TiO2 [Fd-3m] by r²SCAN => cell volume per atom 24.2 Å^3/atom; vs measured: TiO2 (P42/mnm): volume 10.41 Å³/atom (diffraction)
cubic SrSi2 by HSE (remark: doubtful: the step to a band edge, which was taken from another method's bands, may not hold here) => theoretical bandgap energy 0.00 eV; vs measured: band gap 0.04 eV (polycrystal, electrical transport)
Fe2PtPd [P4/mmm, tetragonal], AFM, alternating (100) planes by PW91 => theoretical bandgap energy 0.00 eV
Sb2FeGaO6 [R3, rhombohedral] by PET-OMat-S (machine-learned potential) (remark: without LO-TO splitting) => ω_max(Γ) 674 cm^-1
FeNi2O3 [P-3m1, trigonal], (10-10) biaxial strain, ε∥ = +1.6%, ε⊥ = 0 by GGA-PBEsol (remark: not the ground state) => net spin moment 1.24 Bohr magnetons per atom
β-SiC by DFT-LDA (remark: doubtful: it includes the strain energy of another functional's geometry) => formation energy from the elements -0.29 eV atom⁻¹; vs measured: formation enthalpy -65.3 kJ/mol (β, cubic, 298 K)
PtCu5 [C2/m, monoclinic] by TPSS => average DOS within approximately ±0.2 eV of the Fermi level 0.316 states/eV per atom
HfSSe [P2/m, monoclinic], uniaxial strain ∥ [001]: -1% by PBE+D3(BJ) => lattice parameter along the a axis 5.966 Å, unit-cell edge length b 3.665 Å, c lattice constant 6.257 Å, theoretical density 7.032 g/cm3, mean distance to the closest neighbouring atom 2.573 Å, minimum first-shell distance around S 2.530 Å
In2GaAlSe6 [R3, rhombohedral], uniaxial strain ∥ [11-20]: -1% by GGA-PBE => lattice parameter along the a axis 6.758 Å, c lattice constant 18.39 Å, theoretical density 5.522 g/cm3, mean distance to the closest neighbouring atom 2.602 Å, minimum first-shell distance around In 2.691 Å, maximum distance from In to its first-shell neighbors 2.943 Å
Mg3Hf2O7 [Cmc21], +4.5% biaxial strain in the (001) plane by r²SCAN => cell volume per atom 11.7 Å^3/atom
Ba2CaIrO6 [Fm-3m], +1.6% uniaxial strain along [001] by PET-OMat-S (machine-learned potential) (remark: not the ground state) => cell volume per atom 15.3 Å^3/atom; vs measured: unstrained Ba2CaIrO6 (Fm-3m): volume 14.63 Å³/atom (298 K, diffraction)
WMoTe4 [P-6m2, hexagonal] by GGA-PBEsol => theoretical bandgap energy 0.72 eV
BaAu4S6 [R-3m] by DFT-LDA => formation energy from the elements -0.29 eV atom⁻¹
alpha-quartz SiO2 [P3_221, trigonal] by GW (G₀W₀@PBE) => theoretical min. direct gap 9.065 eV; vs measured: SiO2 (P42/mnm): optical gap 8.75 eV (single crystal, 290 K, optical absorption threshold)
diamond cubic Sn by GGA-PBEsol => average DOS within approximately ±0.2 eV of the Fermi level 0.070 states/eV per atom, Hill shear modulus 21.72 GPa, Hill-averaged Young's modulus 55.56 GPa, elastic constant C11 62.20 GPa, elastic constant C12 31.77 GPa, elastic constant C44 27.57 GPa; vs measured: C11 69 GPa (gray tin, 300 K), C12 29 GPa (diamond), C44 36.2 GPa (gray tin); Sn (β (tetragonal), I41/amd): shear modulus 20.6 GPa, Young's modulus 44 GPa
Mg5S2Se2Te [R3m] by GGA-PBEsol => formation energy from the elements -1.19 eV atom⁻¹
Ag6AsPO8 [P23, cubic] by PBE+D3 => theoretical bandgap energy 0.00 eV
Pb2CdS3 [P-3m1, trigonal] by PET-MAD-S 1.6 (machine-learned potential) => incompressibility 62 GPa
WS2 [P6_3/mmc, hexagonal] by vdW-DF-cx => min. optical phonon freq. at Γ (imag. as negative) 26.79 cm^-1
Lu2ScTl9 [P-3m1, trigonal] by PET-MAD-S 1.6 (machine-learned potential) => min. optical phonon freq. at Γ (imag. as negative) 27.35 cm^-1
Ba2SrZr2SnO9 [P3m1, trigonal], (0001) plane strained biaxially by +2% by GGA-PBEsol (remark: doubtful: it includes the strain energy of another functional's geometry) => strain energy Es 24.11 meV per atom
FeCo3GeSi3 [R3, rhombohedral] by GGA-PBE => net spin moment 0.13 Bohr magnetons per atom
MgSnO2 [Amm2, orthorhombic] by DFT-LDA => effective mass of electrons 0.23 m0
hcp Li [P63/mmc], +2% uniaxial strain along [11-20], other dimensions held by GGA-PBEsol => theoretical bandgap energy 0.00 eV; vs measured: unstrained Li (bcc, Im-3m): band gap 0 eV (a metal, no gap)
La2Co3Cu3 [Pmmm, orthorhombic] by PET-OMat-S (machine-learned potential) => Hill shear modulus 33.49 GPa, Hill-averaged Young's modulus 89.21 GPa, isotropic Poisson ratio (VRH) 0.332, longitudinal sound velocity vl (polycrystalline) 3.985 km s⁻¹, transverse acoustic velocity vT in polycrystalline form 1.999 km s⁻¹, Debye temperature (elastic) 265.0 K
L12 Ni3Ge by DFT-LDA => cell volume per atom 10.7 Å^3/atom
WMo [Cmme, orthorhombic] by DFT-LDA => incompressibility 313 GPa
Fe2Co3Pt3 [P4mm] by EAM (force field) => incompressibility 195 GPa
MnFe2CoNi8 [P4/mmm, tetragonal], uniaxial strain ∥ [001]: -4.5% by DFT-LDA => net spin moment 1.23 Bohr magnetons per atom
YAlO3 [R-3c, rhombohedral], uniaxial strain ∥ [0001]: -3.6% by GGA-PBEsol => lattice parameter along the a axis 5.292 Å, c lattice constant 12.14 Å, theoretical density 5.544 g/cm3, mean distance to the closest neighbouring atom 1.949 Å, minimum first-shell distance around Al 1.878 Å, maximum distance from Al to its first-shell neighbors 1.878 Å; vs measured: unstrained YAlO3 (orthorhombic perovskite, Pnma): density 5.35 g/cm³
VWO5 [I4mm] by GGA-PBE => cell volume per atom 16.7 Å^3/atom
Zn3SeTe2 [P3m1, trigonal] by Stillinger-Weber (force field) => cell volume per atom 26.5 Å^3/atom